1. Ga4PtRhLi2 (R-3m): AM05 (remark: doubtful: it includes the strain energy of another functional's geometry) ΔEf -0.58 eV/atom
2. α-GeTe (R3m): DFT (r2SCAN) ΔEf -0.04 eV/atom; vs measured: formation enthalpy -49.6 kJ/mol (at 298 K)
3. M'-type TaLuO4: DFT (r2SCAN) (remark: doubtful: it includes the strain energy of another functional's geometry) ΔEf -3.55 eV/atom
4. SnCu2Ag (Pmm2): PET-OMat-S (machine-learned potential) ΔEf 0.05 eV/atom
5. SiO2 (Pna21): PBE+D3 (remark: doubtful: it includes the strain energy of another functional's geometry) ΔEf -2.74 eV/atom; vs measured: SiO2 (phase not stated): formation enthalpy -911 kJ/mol
6. Sn4S5Te3 (R3m): MACE-MPA-0 (machine-learned potential) ΔEf -0.26 eV/atom
7. CrCsP2Te7 (C2): PW91 (remark: doubtful: it includes the strain energy of another functional's geometry) ΔEf -0.15 eV/atom
8. TiSnO4 (P63mc): MACE-MPA-0 (machine-learned potential) ΔEf -2.31 eV/atom
9. ZrSSe (P3m1): rSCAN (remark: doubtful: it includes the strain energy of another functional's geometry) ΔEf -1.70 eV/atom
10. Al6NiRu (P-6m2): DFT (PBE) (remark: doubtful: it includes the strain energy of another functional's geometry) ΔEf -0.40 eV/atom
11. SnPb4S4Se (I4mm): vdW-DF (remark: doubtful: it includes the strain energy of another functional's geometry) ΔEf -0.68 eV/atom
12. Co2MoVSi2 (Pmn2_1): MACE-MPA-0 (machine-learned potential) ΔEf -0.56 eV/atom
13. Co6MoW (P-6m2): DFT (LDA) (remark: doubtful: it includes the strain energy of another functional's geometry) ΔEf -0.16 eV/atom
14. PbSiN2 (P3m1): PBE+D3(BJ) ΔEf -0.15 eV/atom
15. NiCoGeSi (Pmn2_1): DFT (PBE) (remark: doubtful: it includes the strain energy of another functional's geometry) ΔEf -0.38 eV/atom
16. PtNiZr2Ge2 (P-4m2): DFT (r2SCAN) ΔEf -0.97 eV/atom
17. TiOBr (Pmmn): r²SCAN+rVV10 ΔEf -2.50 eV/atom
18. HfZrSiGeO8 (Pm): r²SCAN+D3(BJ) ΔEf -2.97 eV/atom
19. SnScGeSbS5 (P3m1): rVV10 ΔEf -0.86 eV/atom
20. phenacite-type Ge3N4: DFT (PBE) (remark: doubtful: it includes the strain energy of another functional's geometry) ΔEf -0.02 eV/atom; vs measured: Ge3N4 (phase not stated): formation enthalpy -61.9 kJ/mol (298 K)
21. HfSi (P6_3/mmc): DFT (PBE) ΔEf -0.44 eV/atom; vs measured: HfSi (Pnma): formation enthalpy -34 kcal/mol, or -0.737 eV/atom (298 K, listed as formation energy)
22. In4Ga2P3Sb3 (C2): PET-MAD-S 1.6 (machine-learned potential) ΔEf -0.28 eV/atom
23. SnZrSe4 (C2/m): DFT (r2SCAN) (remark: doubtful: it includes the strain energy of another functional's geometry) ΔEf -0.92 eV/atom
24. rock-salt HfC (Fm-3m): DFT (PBE) ΔEf -0.99 eV/atom; vs measured: formation enthalpy -225.9 kJ/mol (cubic, 298 K)
25. HfTiN (Pmn21): SevenNet-l3i5 (machine-learned potential) ΔEf -1.30 eV/atom
26. Sn3ZrS8 (P2/m): DFT (LDA) (remark: doubtful: it includes the strain energy of another functional's geometry) ΔEf -0.76 eV/atom
27. WNbS4 (Cm), 2D sheet, 1 layer: DFT (LDA) (remark: doubtful: it includes the strain energy of another functional's geometry) ΔEf -1.08 eV/atom
28. wurtz-stannite CdLi2GeO4: DFT (LDA) ΔEf -2.03 eV/atom
29. AlBSbAs (Pm): DFT (PBEsol) ΔEf 0.20 eV/atom
30. NbTiCN (I-4m2): DFT (PBEsol) (remark: doubtful: it includes the strain energy of another functional's geometry) ΔEf -1.34 eV/atom
31. Al3GaN4 (Pm): DFT (PBE) ΔEf -1.15 eV/atom
32. Sc2BiTiO6 (R3): DFT (PBE) (remark: doubtful: it includes the strain energy of another functional's geometry) ΔEf -2.68 eV/atom